Nb6RhGa (Pm-3, No. 200); HSE03; V/N 17.0 Å3/atom
Hf4CO3 (Pm-3m, No. 221); HSE06; V/N 11.8 Å3/atom
HgZn2CdSSe3 (Cm, No. 8), -0.75% biaxial strain in the (001) plane; Stillinger-Weber (force field); V/N 24.3 Å3/atom
HfTiN2O (I4mm, No. 107); PBEsol+U; V/N 15.9 Å3/atom
PdAlTe4 (C2/m), -2.4% biaxial strain in the (001) plane; r2SCAN; V/N 26.2 Å3/atom
RuAl2 (I4/mmm, No. 139); LDA; V/N 13.4 Å3/atom
dimolybdenum nitride (P-31m, No. 162); PET-OMat-S (machine-learned potential); V/N 12.3 Å3/atom; vs observed: Mo2N (I41/amd): volume = 11.76 Å³/atom (diffraction)
In2BiP (P-4m2, No. 115); PBEsol; V/N 31.2 Å3/atom
chalcopyrite magnesium silicon phosphide, -0.75% uniaxial strain along [001]; PBEsol; V/N 20.7 Å3/atom; vs observed: unstrained MgSiP2 (I-42d): volume = 20.65 Å³/atom (diffraction)
SrAu2SiSSe3 (P1); r2SCAN+SOC; V/N 26.4 Å3/atom
Cs2SnP2 (Ibam, No. 72); LDA; V/N 34.6 Å3/atom
K2Be2PAs (P-6m2, No. 187); PBEsol; V/N 21.3 Å3/atom
AgAl7 (Pmmm, No. 47); GAM; V/N 15.8 Å3/atom
La4TeSe3At4 (Cm); r2SCAN+D4; V/N 40.6 Å3/atom
IrClBr3 (Cc, No. 9); rVV10 (remark: doubtful); V/N 26.3 Å3/atom
CsLaTe2 (R3m), -2.4% uniaxial strain along [11-20]; MACE-MPA-0+D3(BJ) (machine-learned potential); V/N 42.1 Å3/atom
Ca5MgSSe5 (Cm); PBEsol; V/N 24.0 Å3/atom
IrNiSn4 (P4/mmm); PBEsol; V/N 20.5 Å3/atom
TiMo2Se6 (P3m1); LDA; V/N 19.7 Å3/atom
BaSrAuGa (R3m, No. 160); HSEsol; V/N 37.3 Å3/atom
Zr3Ti3SiAs2 (P-62m, No. 189); PBEsol; V/N 17.2 Å3/atom
Ti2ZnN (C2/m, No. 12); HISS; V/N 12.8 Å3/atom
GeBi2Te4 (R-3m, No. 166), +0.75% uniaxial strain along [1-100]; GFN1-xTB (tight binding); V/N 28.2 Å3/atom; vs observed: unstrained GeBi2Te4 (R-3m): volume = 29.61 Å³/atom (diffraction)
SrAuAs (P63/mmc); PET-OMAD-S (machine-learned potential); V/N 24.1 Å3/atom